Simulation summary

O4 V1 Zr1 in P-4m2, No. 115
functional: GGA-PBEsol
magnetization M: 0.17 μ_B/atom

Co1 F7 Rb1 Ti1 in Cmcm, No. 63
functional: PBE+U
magnetization M: 0.30 μ_B/atom

cubic Laves phase ScCo2
functional: GGA-PBEsol
magnetization M: 0.45 μ_B/atom

Pb2RuNbO6 in I4/m
functional: GGA-PBE
magnetization M: 0.10 μ_B/atom

antiperovskite Mn3GaC in Pm-3m, spins ferromagnetic
functional: WC
magnetization M: 0.80 μ_B/atom
measured: Mn3GaC (Pm-3m): saturation moment per atom 0.6622 μB (powder, in a saturating field, 4.2 K, high-field magnetisation)

LiCrMo2O8 in P-1
functional: PBE+U
magnetization M: 0.25 μ_B/atom

Br2 Ni1 in P-3m1, No. 164
functional: HSEsol
magnetization M: 0.67 μ_B/atom

Ba2FeVO6 in Pmm2, -0.8% uniaxial strain along [100]
functional: LDA
magnetization M: 0.38 μ_B/atom

Mg1 Nd1 in P4/mmm, No. 123
functional: GGA-PBEsol
magnetization M: 0.00 μ_B/atom

H2PbNi2As2O10 in C2/m
functional: r²SCAN
remark: not the ground state
magnetization M: 0.12 μ_B/atom

K2Fe2Zn4O7 in P42/mnm
functional: PBE+U
magnetization M: 0.00 μ_B/atom

PtNi3 in C2/m, +1% uniaxial strain along [001]
functional: GGA-PBEsol
magnetization M: 0.59 μ_B/atom
measured: unstrained Ni0.75Pt0.25 (alloy): saturation moment per atom 0.44 μB

As8 Ga3 V3 in P-6, No. 174
functional: LDA
magnetization M: 0.00 μ_B/atom

Ni1 O3 P1, nanosheet, on the lattice of TiPO3
functional: WC
magnetization M: 0.40 μ_B/atom

Li4Co3NiO8 in R-3m
functional: r²SCAN
magnetization M: 0.06 μ_B/atom

As4 K7 Mn1 in Pmn2_1, No. 31
functional: GGA-PBE
magnetization M: 0.17 μ_B/atom

Co1 Fe1 O2 in P-3m1, No. 164
functional: r²SCAN
magnetization M: 1.75 μ_B/atom

Fe1 Pd3 in C2/m, No. 12
functional: LAK
magnetization M: 1.04 μ_B/atom
measured: Fe1 Pd3 (Cu3Au type, Pm-3m): saturation moment per atom 1.06 μB (300 K)

PrN in Fm-3m, +1% biaxial strain in the (001) plane
functional: r²SCAN
remark: doubtful: the cell isn't fully relaxed
magnetization M: 0.98 μ_B/atom

Ga2 La1 Mn1 in P4/mmm, No. 123
functional: r²SCAN
magnetization M: 0.88 μ_B/atom

Ca3TiCAs2 in P-6m2
functional: optB88-vdW
remark: not the ground state
magnetization M: 0.17 μ_B/atom

DyPtBi in F-43m
functional: GGA-PBEsol
magnetization M: 1.62 μ_B/atom

Fe2 Ni1 Pt1 in I4/mmm, No. 139
functional: GGA-PBEsol
magnetization M: 1.62 μ_B/atom

Al3 Co2 Ni2 in R-3m, No. 166
functional: GGA-PBEsol
remark: doubtful
magnetization M: 0.45 μ_B/atom

Cu1 N2 Rb1 Y1 in P-4m2, No. 115
functional: LDA
magnetization M: 0.05 μ_B/atom

Al3 B1 C2 Mn1 in P6_3/mmc, No. 194
functional: GGA-PBE
magnetization M: 0.35 μ_B/atom

Mn1 P1 V1 in P4/nmm, No. 129
functional: AM05
magnetization M: 0.34 μ_B/atom

Li1 O4 V2 in P2_1/m, No. 11, -4.5% uniaxial strain along [001]
functional: PBE+rVV10L
magnetization M: 0.43 μ_B/atom

L10 GaMn
functional: r²SCAN+rVV10
remark: not the ground state; doubtful: it relaxed to a cell whose proportions differ from the given one's by over 8%
magnetization M: 0.00 μ_B/atom

Mn1 Se1 in Cmc2_1, No. 36, +2% uniaxial strain along [010]
functional: GGA-PBE
magnetization M: 0.00 μ_B/atom

LiFeHf2F11 in C2/m
functional: PBE+U
magnetization M: 0.27 μ_B/atom

Ir2 Nb1 O8 Ru1 in Cmm2, No. 35, +1.6% uniaxial strain along [001]
functional: LDA
magnetization M: 0.00 μ_B/atom